formula	symmetry	case	theory	remark	result	experiment
potassium bisulfide	P21/m	(010) facet, 4.9 Å slab	DFT-PBEsol	-	film thickness (nucleus to nucleus) 3.697 Å; shortest interatomic distance 1.361 Å	-
Hf2 O8 Ti1 Zr1	Cmm2	point defect V_{O} (q = 0) (site 4 of 4), 24-atom supercell, elemental reference states	DFT-PBEsol	doubtful: it includes the strain energy of another functional's geometry	energy of formation 6.38 eV	-
MnFe2Pd3Ni6	Pm	neutral Fe-on-Pd antisite (next to 2 Fe, 2 Mn, 6 Ni and 2 Pd), 24-atom cell, from the pure elements	DFT-PBEsol	-	energy of formation 0.35 eV	-
MnP-type zirconium monotelluride	Pnma	(010) facet, 7.6 Å slab	WC	doubtful: it includes the strain energy of another functional's geometry	specific surface energy 1.09 J m⁻²	-
H2 Li1 N1	C2	point defect V_{N} (q = 0), 32-atom supercell, elemental reference states	r2SCAN+D3(BJ)	doubtful: it includes the strain energy of another functional's geometry	energy of formation 3.48 eV	-
MoSiC2	R3m	-	DFT-PBE	-	a-axis lattice constant 3.112 Å; length of lattice vector c 16.75 Å	-
Al2 As2 In1 P1	P3m1	point defect In_{P} (q = 0), 54-atom supercell, elemental reference states	DFT-PBEsol	doubtful	energy of formation 2.97 eV	-
zirconium orthosilicate	I-4m2	(100) facet, 5.6 Å slab	DFT-PBE	-	E_vac − E_CBM 2.70 eV	-
Nb1 Te6 V2	C2/m	neutral vanadium self-interstitial, supercell of 27 atoms	DFT-PBEsol	-	N(E) within ~0.4 eV of E_F 0.616 states/eV per atom; spin polarisation in the vicinity of the Fermi level 9.92 %; net spin magnetization integrated over the cell 2.429 μ_B; maximum local spin moment 1.622 μ_B	-
vacancy-ordered double perovskite rubidium hexachloropalladate	-	(111) facet, 17.1 Å slab	DFT-r2SCAN	-	E_vac − E_CBM 5.47 eV	-
TaTe4	P4/mcc	-	PET-OMAD-S (machine-learned potential)	-	ΔE_f -0.26 eV per atom	-
collapsed tetragonal CaFe2As2	I4/mmm	(101) surface, 11.0 Å film	DFT-PBE	doubtful	electron work function 4.55 eV	CaFe2As2 (122-type iron arsenide, I4/mmm): work function 2.7 eV ((001) face, photoemission spectroscopy)
orthorhombic Cu2GeSe3	Imm2	(100) surface, 8.0 Å film	DFT-PBEsol	-	electron work function 5.05 eV	-
MgZnSSe	P3m1	Sb substituting for Se, 1 in 9	MACE-MPA-0+D3(BJ) (machine-learned potential)	-	ΔE_sub 2.62 eV	-
Fe2P-type Pt2Ge	P-62m	-	DFT-r2SCAN	-	a-axis lattice constant 6.721 Å; length of lattice vector c 3.566 Å; calculated density 16.53 g cm⁻³; avg. NN distance r_NN 2.484 Å; average distance d_avg from Pt to the 10 nearest atoms 2.777 Å	a = 6.67, c = 3.52 Å (C22)
vacancy-ordered double perovskite Cs2WCl6	Fm-3m	(110) surface, 14.3 Å film	vdW-DF-C09	doubtful: it includes the strain energy of another functional's geometry	specific surface energy 0.29 J m⁻²	-
Zr2Hf2CN3	I4/mmm	-	PET-OMAD-S (machine-learned potential)	-	atomic volume 11.8 A^3/atom	-
matlockite PbFCl	P4/nmm	(100) surface, 10.0 Å film	HSE06@PBE	-	calculated band gap 4.48 eV	bulk PbFCl (P4/nmm): band gap 5.2 eV (single crystal, reflection spectroscopy)
Co1 Fe6 Mn1	Amm2	point defect V_{Fe} (q = 0) (site 1 of 4), supercell of 32 atoms	DFT-PBEsol	-	N(E) within ~0.4 eV of E_F 1.060 states/eV per atom; spin polarisation in the vicinity of the Fermi level 31.11 %; net spin magnetization integrated over the cell 62.51 μ_B; maximum local spin moment 2.471 μ_B	-
nickel germanide	-	film with its surfaces parallel to the (001) planes, about 12 Å thick, with aluminum in place of the outermost germanium	DFT-PBE	-	N(E) within ~0.2 eV of E_F 0.327 states/eV per atom	-
cubic SrF2	Fm-3m	(111) surface, 13.3 Å film	PET-MAD-S 1.6+D3(BJ) (machine-learned potential)	-	specific surface energy 0.55 J m⁻²	surface energy 0.42 J/m² (single crystal, (111) face, cleavage)
ScBi2AlO6	R3	neutral Sc-on-Bi antisite (site 2 of 2), 30-atom cell, from the pure elements	RPBE	doubtful: it includes the strain energy of another functional's geometry	energy of formation -5.11 eV	-
Ag2 Ni1 Sn1	Pmn21	(100) facet, 4.6 Å slab	DFT-PBEsol	-	specific surface energy 0.92 J m⁻²	-
Al5 As4 Sb1	R3m	point defect Hg_{Al} (site 1 of 5), 1 in every 20 substituted	DFT-PBEsol	doubtful: the moment doesn't fit the electron count, so bands are partly filled on this k-mesh	net spin magnetization integrated over the cell 0.550 μ_B; maximum local spin moment 0.046 μ_B	-